Computed values

## Ge9Si5 (R3m), -1.6% biaxial strain in the (0001) plane
Tersoff (force field) results
mean atomic volume: 21.1 A^3/atom

## Cd3Zn3S5Te (P3m1, trigonal)
PET-OMAD-S (machine-learned potential) results
mean atomic volume: 23.3 A^3/atom

## anatase-type SnO2 (I41/amd, tetragonal), +1.2% isotropic strain within the (001) plane
PET-OMat-S (machine-learned potential) results
mean atomic volume: 14.4 A^3/atom
observed: unstrained SnO2 (P42/mnm): volume 11.97 Å³/atom (diffraction)

## ordered ZnS0.6Se0.4 (R3m, rhombohedral), -1.5% isotropic strain within the (10-10) plane
MACE-MPA-0 (machine-learned potential) results
mean atomic volume: 21.3 A^3/atom

## InAuO (Cmme, orthorhombic), 9 GPa
PBE+D3 results
mean atomic volume: 17.4 A^3/atom

## ordered Cd0.8Zn0.2O (I4/mmm, tetragonal)
DFT (PBE) results
mean atomic volume: 13.1 A^3/atom

## monoclinic Li2MnO3, +1.5% [100] uniaxial strain
MACE-MPA-0 (machine-learned potential) results
remark: not the ground state
mean atomic volume: 8.8 A^3/atom
observed: unstrained Li2MnO3 (C2/m): volume 8.32 Å³/atom (diffraction)

## InAlO3 (R3m, rhombohedral)
MACE-MPA-0 (machine-learned potential) results
mean atomic volume: 11.0 A^3/atom

## stannite Cu2CdSnS4 (I-42m), -1.2% biaxial strain in the (001) plane
PBE+D3 results
mean atomic volume: 21.2 A^3/atom

## ordered MgGa0.5Al1.5O4 (Cm, monoclinic), -0.75% [010] uniaxial strain
MACE-MPA-0 (machine-learned potential) results
mean atomic volume: 10.3 A^3/atom

## H2CdGeO4 (Pm, monoclinic), +1% isotropic strain within the (001) plane
MACE-MPA-0 (machine-learned potential) results
mean atomic volume: 9.6 A^3/atom

## GaB2As3 (Imm2, orthorhombic), -0.5% isotropic strain within the (001) plane
revPBE results
mean atomic volume: 17.2 A^3/atom

## ordered Ga0.5Al0.5As0.5P0.5 (Pmm2, orthorhombic), 1.5 GPa
PET-OMat-S+D3(BJ) (machine-learned potential) results
mean atomic volume: 21.1 A^3/atom

## GaN, +1.6% isotropic strain within the (10-10) plane
DFT (PBE) results
mean atomic volume: 12.0 A^3/atom
observed: unstrained GaN (P63mc): volume 11.52 Å³/atom (diffraction)

## CrTiMoN3 (P3m1, trigonal)
DFT (PBE) results
mean atomic volume: 9.5 A^3/atom

## ordered Sn0.5Si0.5O2 (I41md, tetragonal)
DFT (PBE) results
mean atomic volume: 10.4 A^3/atom

## Pd3Cu (Cmmm, orthorhombic), -0.8% isotropic strain within the (001) plane
DFT (PBE) results
mean atomic volume: 14.5 A^3/atom

## ordered In0.5Ga1.5O3 (Cm, monoclinic)
GFN1-xTB (tight binding) results
mean atomic volume: 11.9 A^3/atom

## thiospinel CuCo2S4
MACE-MPA-0 (machine-learned potential) results
mean atomic volume: 15.3 A^3/atom
observed: volume 15.14 Å³/atom (diffraction)

## PbSbO3 (Pm-3m)
r2SCAN meta-GGA results
mean atomic volume: 14.6 A^3/atom

## Pt3S4Se2 (P-3m1, trigonal), +3% isotropic strain within the (0001) plane
rVV10 results
mean atomic volume: 20.2 A^3/atom

## Co3O4 (Fd-3m), +0.75% uniaxial strain along [001]
DFT (PBE) results
remark: doubtful
mean atomic volume: 9.3 A^3/atom
observed: unstrained Co3O4 (Fd-3m): volume 9.43 Å³/atom (296 K, diffraction)

## Be4CuAl (F-43m, cubic)
CHGNet 0.3.0 (machine-learned potential) results
mean atomic volume: 9.7 A^3/atom

## ZrMnAuIn (P4mm, tetragonal), +3% isotropic strain within the (110) plane
DFT (PBE) results
mean atomic volume: 20.0 A^3/atom